PBEsol predicts that the (10-10) surface of CaAg2Ga (R-3m) (7.8 Å film) has a surface energy of 0.8 J/m². EV93 gives monoclinic FeAsTe(110) surface (P21/c) (8.2 Å thick film) a net moment of 0.6 μB per atom. PBEsol+D3(BJ) gives Rb5AuO2Te (P4/mmm) (remark: doubtful) a hole mass (harmonic mean over directions) of 1.799 m_e. MS1 gives Ti5Pd3 (P4/mmm) a density of states within about 0.4 eV of the Fermi level of 0.856 states/eV per atom. HISS gives triclinic Cu4MnSi2S7 (P1) a calculated widest gap near the Fermi level of 2.943 eV, a calculated gap between filled and empty levels of 2.943 eV and a largest spin moment on one atom of 4.477 μB. PBEsol gives Mn substituting for Co (next to 9 Co and 3 Ir) in IrCo5 (P-62m) (1 in 30) (remark: doubtful) a density of states within about 0.4 eV of the Fermi level of 1.210 states/eV per atom, a spin polarisation near the Fermi level of -10.70 %, a net spin moment of the cell of 43.27 μB and a largest spin moment on one atom of 2.129 μB. LDA predicts that rhombohedral Tl2MnSnCl6 (R-3) (remark: not the ground state) has a largest spin moment on one atom of 4.399 μB. r2SCAN gives the (100) surface of W2CoPt (I4/mmm) (3.8 Å film) a surface energy of 2.9 J/m². PBEsol predicts that the (100) surface of WPd3 (Pmmn) (9.0 Å film) has a surface energy of 2.2 J/m². Experimentally, HCoO2 (P63/mmc) has a volume of 7.77 Å³/atom (diffraction). PBEsol predicts that HCoO2 (R-3m) has a volume of 8 Å³ per atom. r²SCAN+rVV10 predicts that the Co_Ni defect in tetragonal NiAgAl2 (P4/mmm) (substituted fraction x = 1/8) (remark: doubtful) has a density of states within about 0.4 eV of the Fermi level of 0.293 states/eV per atom. PBEsol predicts that an isolated sheet of Ga2TeS has an ionization potential of 5.5 eV. optB88-vdW predicts that the V_N^0 defect in cubic Sc6In2N (Fm-3m) (36-atom supercell) has a density of states within about 0.4 eV of the Fermi level of 0.994 states/eV per atom. BEEF-vdW gives tetragonal CrCuAl (P4/nmm) a density of states within about 0.4 eV of the Fermi level of 0.484 states/eV per atom. LDA predicts that the Se_Te defect (site 1 of 2) in monoclinic Sn5Te6 (C2/m) (substituted fraction x = 1/18) has a density of states within about 0.4 eV of the Fermi level of 0.505 states/eV per atom. PBEsol predicts that tetragonal NiCu2Al3 (P4/mmm) has a density of states within about 0.2 eV of the Fermi level of 0.227 states/eV per atom.